Simulation summary

α-cesium chloride [Pm$\bar{3}$m, cubic] by PBE0@PBE → calculated smallest valence-to-conduction band gap at the same k-point 7.077 eV; vs lab value: band gap = 8.4 eV (approximate, exciton absorption not clearly separated, optical absorption)
Mg1 Se2 Zn1 [R3m, rhombohedral], ε_[11$\bar{2}$0] = +1%, uniaxial by PBEsol → mean transverse strain ε$_{trans}$ -0.323 %
hafnium titanate [P$\bar{4}$m2, tetragonal] by r²SCAN (remark: doubtful) → orientationally averaged effective hole mass (harmonic average) 1.227 m0
Al2 N1 P1 [P3m1, trigonal], +1.2% (0001) biaxial strain by PBEsol → out-of-plane strain normal to (0001) -0.608 %
Al2 Mg3 N4 [C2/c, monoclinic], +2.4% strain along the [100] axis, no transverse cell relaxation by r2SCAN0 → calculated smallest valence-to-conduction band gap at the same k-point 5.124 eV
Al1 Ga1 In1 Sb3 [Cm, monoclinic] by PBE → volume 32.2 Å3/atom
Au1 Co1 P2 Ti2 [Pmn2$_1$, orthorhombic] by PBE → DOS near E$_F$ (about ±0.4 eV) 0.725 states/eV per atom
Br3 Cl3 Ti2, atomically thin sheet by PBEsol (remark: doubtful) → work function 5.06 eV
copper aluminum telluride [P3m1, trigonal] by PBEsol → wavenumber of the lowest-lying optical phonon at the Brillouin zone centre (negative if imaginary) 35.11 cm^-1
O5 Sn1 W1 [Pmn2$_1$, orthorhombic], external pressure of 9 GPa by PBE0@PBE → calculated E$_{gap}$ 3.15 eV
Al1 Ga2 Sb3 [Cc, monoclinic] by PBE0 → calculated E$_{gap}$ 1.63 eV
Co1 Ir2 Ru3 [C2/m, monoclinic], +0.5% (100) biaxial strain by PET-OMat-S (machine-learned potential) → energy relative to the unstrained structure 1.287 meV atom⁻¹, mean in-plane stress (negative in compression) 2.975 GPa
Al2PAs [Cm] by GFN1-xTB (tight binding) → G$_{Hill}$ 33.67 GPa, VRH Young's modulus 86.83 GPa, VRH Poisson's ratio 0.289, hardness (Vickers, empirical estimate) 5.084 GPa, longitudinal sound velocity v$_l$ (polycrystalline) 6.059 km s⁻¹, transverse wave speed c$_T$ in a polycrystalline solid 3.299 km s⁻¹
C3 Ge4 Si1 [Pmm2, orthorhombic] by PBE → lattice parameter along the a axis 3.397 angstrom, cell length b 3.464 angstrom, lattice parameter c 10.06 angstrom, D$_{calc}$ 4.975 g/cm^3, ⟨d$_{NN}$⟩ 2.069 angstrom
PbCaTi2O6 [R3m], -3% biaxial strain in the (0001) plane by PBEsol → calculated smallest valence-to-conduction band gap at the same k-point 2.407 eV
Ir1 Zn1 [P6$_3$/mmc, hexagonal] by PBE → volume 17.5 Å3/atom
LaPt5 [P6/mmm] by r²SCAN (remark: doubtful: it includes the strain energy of another functional's geometry) → ΔH$_f$ -0.84 eV per atom
Pb2CdSn3Te6 [P4/mmm], -0.5% uniaxial strain along [110] by PBEsol → lattice parameter along the a axis 4.439 angstrom, lattice parameter c 18.82 angstrom, D$_{calc}$ 7.383 g/cm^3, ⟨d$_{NN}$⟩ 3.079 angstrom, minimum first-shell coordination distance d$_{min}$ of Sn 3.068 angstrom, longest center-to-vertex distance in the Sn coordination polyhedron 3.181 angstrom
Se2 Te6 V3 W1 [P3m1, trigonal] by rev-vdW-DF2 → volume 23.8 Å3/atom
delta-molybdenum mononitride [P6$_3$mc, hexagonal] by PBE → lattice parameter along the a axis 5.747 angstrom, lattice parameter c 5.654 angstrom, D$_{calc}$ 9.033 g/cm^3, ⟨d$_{NN}$⟩ 2.146 angstrom, minimum first-shell coordination distance d$_{min}$ of N 2.131 angstrom, longest center-to-vertex distance in the N coordination polyhedron 2.226 angstrom; vs lab value: a = 5.725, c = 5.608 Å (hexagonal, N superlattice); MoN (hexagonal): density = 9.18 g/cm³ (theoretical density)
Cr2ZrCN2 [I4mm], -1.2% biaxial strain in the (001) plane by r²SCAN → volume 10.2 Å3/atom
S2 Sn1 Zn1 [R$\bar{3}$m, rhombohedral] by AM05 → orientationally averaged effective hole mass (harmonic average) 0.400 m0
S1 Se7 Si4 [C2, monoclinic] by LDA → calculated E$_{gap}$ 2.16 eV
wurtzite HgSe [P63mc], on the lattice of CdSe by PBE → bulk modulus 50 GPa; vs lab value: unstrained HgSe (F-43m): bulk modulus = 53.8 GPa
Mg1 Mn1 O1 S1 [Cm, monoclinic], lattice fixed to that of MnFeOS by PBE → net spin moment 0.00 μ_B/atom
Fe1 O6 Re1 V1 [P4$_2$nm, tetragonal] by PBE+U → ΔH$_f$ -2.08 eV per atom
Ag1 Na1 O1 [P4/mmm, tetragonal] by PBE → G$_{Hill}$ 28.33 GPa, VRH Young's modulus 71.84 GPa, stiffness matrix element C11 65.16 GPa, stiffness matrix element C12 22.76 GPa, stiffness matrix element C13 24.35 GPa, stiffness matrix element C33 272.4 GPa
C1 Hf1 Mo5 N5 [P3m1, trigonal] by r²SCAN → lattice parameter along the a axis 2.893 angstrom, lattice parameter c 17.12 angstrom, D$_{calc}$ 9.908 g/cm^3, ⟨d$_{NN}$⟩ 2.184 angstrom, minimum first-shell coordination distance d$_{min}$ of C 2.167 angstrom, longest center-to-vertex distance in the C coordination polyhedron 2.196 angstrom
C5 Nb2 Ta1 W3 [Cm, monoclinic] by PBEsol → DOS near E$_F$ (about ±0.4 eV) 0.387 states/eV per atom
Cu2 Pb1 S4 Zn1 [Pmn2$_1$, orthorhombic] by PBEsol → ΔH$_f$ -0.38 eV per atom
C2 Ge1 Si3 [I$\bar{4}$m2, tetragonal], -3% (001) biaxial strain by PBEsol → DOS near E$_F$ (about ±0.2 eV) 0.232 states/eV per atom, mean in-plane stress (negative in compression) -7.635 GPa
Ba3 O9 Sr1 Ta2 [P6$_3$/mmc, hexagonal] by MACE-MPA-0 (machine-learned potential) → volume 17.1 Å3/atom; vs lab value: volume = 16.34 Å³/atom (diffraction)